[LAK] Sc2TaNbO8 (space group C2) (remark: doubtful: it includes the strain energy of another functional's geometry): E_f = -3.43 eV/atom
[MACE-MPA-0 (machine-learned potential)] Co2Ir (space group C2/c): E_f = 0.02 eV/atom
[DFT-PBEsol] AlLaLu2O6 (space group I4/m): E_f = -2.91 eV/atom
[DFT (r2SCAN)] SnIn3 (space group C2/m): E_f = 0.06 eV/atom
[DFT (r2SCAN)] Nb3ZrC2N2 (space group P-3m1), 12% unlike-species pairs, P-3m1 ordering: E_f = -1.08 eV/atom
[DFT-PBEsol] Mn3MgS4 (space group P-4m2): E_f = -0.76 eV/atom
[DFT (r2SCAN)] TaFeO4 (space group Cmm2) (remark: not the ground state): E_f = -2.49 eV/atom
[PET-OMat-S (machine-learned potential)] Au7Ni (space group Fm-3m): E_f = 0.05 eV/atom
[PBE+D3(BJ)] CdPbS2 (space group P-6m2): E_f = -0.38 eV/atom
[SevenNet-l3i5 (machine-learned potential)] CaAl2HfO6 (space group Imm2): E_f = -3.11 eV/atom
[SevenNet-l3i5+D3(BJ) (machine-learned potential)] Y2GeSiO7 (space group Cm): E_f = -2.97 eV/atom
[revPBE] WHfLi2O6 (space group P4/m): E_f = -2.48 eV/atom
[DFT-PBE] BiIn2Br (space group Imm2) (remark: doubtful: it includes the strain energy of another functional's geometry): E_f = -0.31 eV/atom
[optB86b-vdW] Ge5C3 (space group P3m1) (remark: doubtful: it includes the strain energy of another functional's geometry): E_f = 1.09 eV/atom
[MACE-MPA-0 (machine-learned potential)] Zr2HfS6 (space group I4/mmm): E_f = -1.28 eV/atom
[DFT-PBE] MnFePt3Ni3 (space group P4mm): E_f = -0.18 eV/atom
[DFT-PBEsol] WTa4C5 (space group R-3m): E_f = -0.50 eV/atom
[DFT (r2SCAN)] HfSiO4 (space group P2) (remark: doubtful: it includes the strain energy of another functional's geometry): E_f = -3.30 eV/atom; vs experimental value: HfSiO4 (I41/amd): formation enthalpy -3.542 eV/atom (powder, 298 K, drop solution calorimetry)
[WC] PdPtFe2 (space group Pmmm) (remark: doubtful: it includes the strain energy of another functional's geometry): E_f = -0.12 eV/atom
[SevenNet-l3i5 (machine-learned potential)] Ni2PBr (space group R3m) (remark: doubtful: it relaxed to a cell whose proportions differ from the given one's by over 8%): E_f = -0.12 eV/atom
[MACE-MPA-0 (machine-learned potential)] V2TaCN2 (space group P3m1): E_f = -0.67 eV/atom
[LAK] Al2LuScO6 (space group I-42m) (remark: doubtful: it includes the strain energy of another functional's geometry): E_f = -3.46 eV/atom
[PET-OMat-S (machine-learned potential)] Ge4SSe2Te (space group Cm): E_f = -0.18 eV/atom
[revPBE] ReSTe (space group F-43m) (remark: doubtful: it includes the strain energy of another functional's geometry): E_f = -0.33 eV/atom